First-principles data

Compound & Symmetry & Case & measured & Theory & Remark & Result \\
\hline
monoclinic Sn$_{6}$In$_{5}$ & C2/m, #12 & - & - & PBEsol & - & length of lattice vector a 6.419 Å; lattice constant b 11.79 Å; unit-cell parameter c 8.279 Å; volumetric mass density 7.207 g/cm³; avg. NN distance r$_{NN}$ 3.084 Å; lattice parameter β (conventional cell) 108.9 degrees \\
NaCl-type InSe & - & (001) surface plane, 8.7 Å thin film & InSe (R3m): work function = 4.5 eV ((001) face, XPS secondary-electron cutoff) & r2SCAN+SOC & - & electron work function 4.33 eV \\
orthorhombic LiH$_{2}$OCl & Pmma, #51 & substitutional sulfur on the chlorine site, substituted fraction x = 1/8 & - & HSE06 & - & computed maximum bandgap in the neighbourhood of the Fermi energy 3.539 eV; computed E$_{gap}$ (HOMO-LUMO) 2.140 eV; total spin magnetic moment of the cell 1 μ_B; largest local magnetic moment (spin contribution) 0.549 μ_B \\
CsK2At3 & P-3m1 & (10-10) surface, 18.1 Å film & - & HSE06 & - & computed band gap 3.01 eV \\
AlAsSiS & - & Ga substituting for Al in a sheet, 1 in 12 & - & PET-OMAD-S+D3(BJ) (machine-learned potential) & - & substitution energy E$_{sub}$ 0.38 eV \\
laitakarite (Bi$_{4}$Se$_{3}$) & R-3m, #166 & substitutional silicon on the bismuth site (3-fold site), substituted fraction x = 1/16 & - & LDA & doubtful: it includes the strain energy of another functional's geometry & substitution energy E$_{sub}$ 1.26 eV \\
CaMg3Mo4O16 & C2 & - & - & PBEsol & - & effective mass of electrons 3.47 mₑ \\
Sc2MnCo2Al & C2/m & - & - & mBEEF & doubtful: it includes the strain energy of another functional's geometry & E$_{mix}$ (ref. Sc$_{2}$Mn$_{3}$Al and Sc$_{2}$Co$_{3}$Al, both R-3m) -117.2 meV atom⁻¹ \\